Calculated properties

## Co2 Fe1 Mo1 P2 (#189)
WC results
total magnetic moment per atom: 0.42 μB per atom

## Co3 Ge2 Si1 W3 (#174)
DFT (PBE) results
D(E$_F$): 0.963 states/eV per atom

## WNi (P4/mmm), -0.8% biaxial strain in the (001) plane
DFT (r2SCAN) results
a-axis length: 2.633 Å
unit cell dimension c: 3.765 Å
crystallographic density D$_x$: 15.44 g/cm^3
mean nearest-neighbour distance: 2.633 Å
shortest center-to-vertex distance in the Ni coordination polyhedron: 2.633 Å
longest center-to-vertex distance in the Ni coordination polyhedron: 2.647 Å

## In1 Li2 Mg1 (#225), at a pressure of 2 GPa
PET-OMat-S (machine-learned potential) results
average volume per atom: 17.8 Å³ per atom

## WMoSe4 (P-6m2), -2.25% uniaxial strain along [0001]
optB88-vdW results
lowest optical phonon frequency at Γ (imaginary shown as negative): 24.54 cm-1

## O6 Si2 Ti1 (#21)
HSEsol results
theoretical band-gap energy: 5.79 eV

## Hg1 Se1 Te1 Zn1 (#160)
MACE-MPA-0 (machine-learned potential) results
lowest optical phonon frequency at Γ (imaginary shown as negative): 32.46 cm-1

## SnGe (F-43m)
GFN1-xTB (tight binding) results
modulus of rigidity (Hill average): 22.66 GPa
Hill-averaged Young's modulus: 60.90 GPa
elastic stiffness c11: 86.38 GPa
elastic stiffness c12: 54.30 GPa
elastic stiffness c44: 28.57 GPa

## As2 Ga2 In1 P1 (#156), ε_[1$\bar{1}$00] = -1.2%, uniaxial
DFT (PBE) results
avg. transverse strain ε$_T$: 0.300 %

## Bi1 Nb1 O8 Si2 (#119), ε_[001] = +0.75%, uniaxial
hybrid DFT (HSE06) results
theoretical min. direct gap: 2.052 eV

## β-SrSi$_2$
LDA+SOC results
electronic DOS in a window of about ±0.2 eV centered on the Fermi energy: 0.287 states/eV per atom

## In1 Se1 (#140), ε_[001] = -3%, uniaxial
DFT (PBE) results
theoretical band-gap energy: 0.00 eV
lab value: unstrained In1 Se1 (hexagonal): band gap = 1.32 eV (30 K)

## ScAl3N4 (Pmm2), on the lattice of GaAl3N4
DFT (PBE) results
remark: without LO-TO splitting
ω$_{max}$(Γ): 775 cm-1

## Nb1 Re1 S8 W2 (#25), (010) biaxial strain, ε = -2.4%
DFT (LDA) results
electronic DOS in a window of about ±0.4 eV centered on the Fermi energy: 0.374 states/eV per atom

## Ge1 N4 Si2 (#11), under biaxial strain of +2.4% in the (100) plane, other dimensions fixed
HSE06@PBE results
theoretical min. direct gap: 4.814 eV

## CaZn5O6 (Cm)
MACE-MPA-0 (machine-learned potential) results
average volume per atom: 13.2 Å³ per atom

## Ge1 O4 Zr1 (#14)
hybrid DFT (HSE06) results
theoretical band-gap energy: 4.31 eV

## PdNiGeSi (Pmn21), +1% biaxial strain in the (100) plane
DFT (PBE) results
electronic DOS in a window of about ±0.2 eV centered on the Fermi energy: 0.324 states/eV per atom
elastic strain energy: 0.841 meV atom⁻¹
mean in-plane stress σ$_∥$ (positive = tensile): 0.855 GPa

## Al1 Ga1 O3 (#155), (0001) biaxial strain, ε = -1%
HSE06@PBE results
theoretical band-gap energy: 6.04 eV
lab value: Al1 Ga1 O3 (alloy, R-3c): band gap = 6.45 eV (film, XPS energy-loss onset)

## S1 Te1 Zn2 (#123)
DFT (LDA) results
electronic DOS in a window of about ±0.2 eV centered on the Fermi energy: 0.328 states/eV per atom
Fermi velocity averaged over the Fermi surface: 5.669 10⁵ m/s

## Mo2 S1 Se3, ultrathin sheet, strained -0.8% along both in-plane axes
GLLB-SC results
directionally averaged hole effective mass (harmonic mean): 0.619 m₀

## TiScO3 (R3c)
MACE-MPA-0 (machine-learned potential) results
average volume per atom: 11.2 Å³ per atom

## Al1 Ga1 O6 Sc2 (#8)
GLLB-SC results
m$_e$*: 0.49 m₀

## TaNb3As2Sb2 (Pmm2)
SevenNet-l3i5 (machine-learned potential) results
modulus of rigidity (Hill average): 48.27 GPa
Hill-averaged Young's modulus: 131.1 GPa
Hill-averaged Poisson ratio: 0.358
longitudinal sound speed in the polycrystalline material: 4.935 km s⁻¹
transverse wave speed c$_T$ in a polycrystalline solid: 2.321 km s⁻¹
elastic-constant Debye temperature T$_D$: 287.7 K

## Co5 Ge3 Ni2 Si1 (#187), at a pressure of 6 GPa
DFT (PBEsol) results
ΔV/V$_0$: -2.773 %

## Mo3 Ta1 Ti2 (#65), (001) biaxial strain, ε = +1%
EAM (force field) results
elastic strain energy: 3.465 meV atom⁻¹
mean in-plane stress σ$_∥$ (positive = tensile): 3.284 GPa

## Ba1 O6 Sr1 Ti1 Zr1 (#131)
DFT (r2SCAN) results
crystallographic density D$_x$: 5.707 g/cm^3
mean nearest-neighbour distance: 2.160 Å
a-axis length: 5.744 Å
unit cell dimension c: 8.115 Å

## Au1 Sn3 (#221)
PET-MAD-S 1.6 (machine-learned potential) results
remark: without LO-TO splitting
ω$_{max}$(Γ): 116 cm-1

## moissanite-6H (SiC), initially P63mc, polymorph 2
EDIP (force field) results
average volume per atom: 10.4 Å³ per atom
lab value: volume = 10.36 Å³/atom (6-layer polytype, diffraction)

## Au4Pd5Sn3 (P3m1)
DFT (PBEsol) results
crystallographic density D$_x$: 13.76 g/cm^3
mean nearest-neighbour distance: 2.747 Å
a-axis length: 4.562 Å
unit cell dimension c: 11.22 Å
mean Pd-site bond distance (CN = 14): 2.982 Å

## WMo3Se2Te6 (P-6m2)
rev-vdW-DF2 results
elastic stiffness c13: 11.72 GPa
elastic stiffness c33: 47.74 GPa
elastic stiffness c44: 18.79 GPa
Hill-averaged Poisson ratio: 0.197

## NaBiS2 (R-3m)
PW91 results
average volume per atom: 24.4 Å³ per atom